At the PBEsol level, TaIrCu4 (F-43m) shows a bulk elastic modulus of 238 GPa. At the LDA level, SiO₂ (Cc) shows a volume per atom of 14.6 A^3/atom. In the lab, it shows a volume of 14.74 Å³/atom (diffraction). According to PBEsol, AlSiCN (P3m1) (at 4 GPa) has a volume per atom of 10.2 A^3/atom. At the HSE06 level, BaMgCu₂P₂ (P3̄m1) (-1% (112̄0) biaxial strain) shows an E_strained − E_unstrained of 1.847 meV atom⁻¹ and a mean biaxial stress (tension positive) of -1.609 GPa. According to HSE06, Ge₂Si₃ (Imma) has a calculated smallest direct gap of 0.993 eV. At the r2SCAN level, Ba₂CaZn (Cmm2) shows a cell length a of 5.645 Å, a b-axis lattice constant of 5.650 Å, a c of 10.82 Å, a D_calc of 3.657 g/cm³, an average nearest-neighbor distance of 3.486 Å and an average distance d_avg from Ca to the 4 nearest atoms of 3.211 Å. According to Stillinger-Weber (force field), Hg₂Zn₃Se₄Te (R3m) (-0.5% (0001) biaxial strain) has a lowest optical-branch frequency at the BZ center (negative for an imaginary mode) of 31.09 1/cm. According to HSE06, MgZn₂Sb₂ (P3̄m1) has a N(E) within ~0.2 eV of EF of 0.085 states/eV per atom. According to PBEsol, PbZn₃SSe₃ (P3m1) has a harmonic mean of the directional hole effective masses of 0.422 m₀. At the PBEsol level, TiPtSi (P6̄2m) shows an elastic constant C44 of 110.2 GPa, a Hill-averaged Poisson ratio of 0.289, a polycrystalline longitudinal sound velocity of 5.744 km/s, a polycrystalline transverse sound velocity of 3.130 km/s and a Debye temperature from elastic constants of 425.3 K. At the LDA level, AuGaS₂ (Cc) shows a formation energy per atom of -0.47 eV per atom. At the PBEsol level, wurtzite CdS shows a Tr(κL)/3 at 300 K of 14.39 W/m-K, a phonon thermal conductivity perpendicular to the c-axis at 300 K of 14.20 W/m-K, a lattice thermal conductivity parallel to c (300 K) of 14.78 W/m-K and an isotropic average of the lattice thermal conductivity tensor at 300 K in the absence of isotopic disorder of 15.16 W/m-K. When it is measured, the thermal conductivity is 15.91 W/(m K) (298 K), the thermal conductivity is 14 W/(m K) (greenockite, in the basal plane) and the thermal conductivity is 0.2 W/(cm K) (wurtzite, along c). At the GW (G₀W₀@r2SCAN) level, Cs₂H₂S (C2/c) shows a calculated smallest direct gap of 4.858 eV. At the HSE06 level, D022 VNi3 (I4/mmm) (+1.5% biaxial strain in the (001) plane, other dimensions held) shows a N(E) within ~0.2 eV of EF of 0.364 states/eV per atom, an average vF of 4.530 10⁵ m/s, an E_strained − E_unstrained of 7.795 meV atom⁻¹ and a mean biaxial stress (tension positive) of 7.449 GPa. At the r2SCAN level, Ta₄GeSi (I422) (at the lattice parameters of Hf₄GeSi) shows a N(E) within ~0.2 eV of EF of 0.558 states/eV per atom, an intraband plasma frequency ωp (isotropic average) of 3.468 eV, a ħω_p,ab of 2.977 eV, a c-axis Drude plasma frequency of 4.283 eV, a mean ρ0 × λ over crystal directions of 18.06 10⁻¹⁶ Ω m² and a resistivity–mean free path product in the basal plane of 22.64 10⁻¹⁶ Ω m². At the HISS+SOC level, Cd₂Zn₂SSe₃ (R3m) shows a calculated smallest direct gap of 1.906 eV and a harmonic mean of the directional hole effective masses of 0.353 m₀.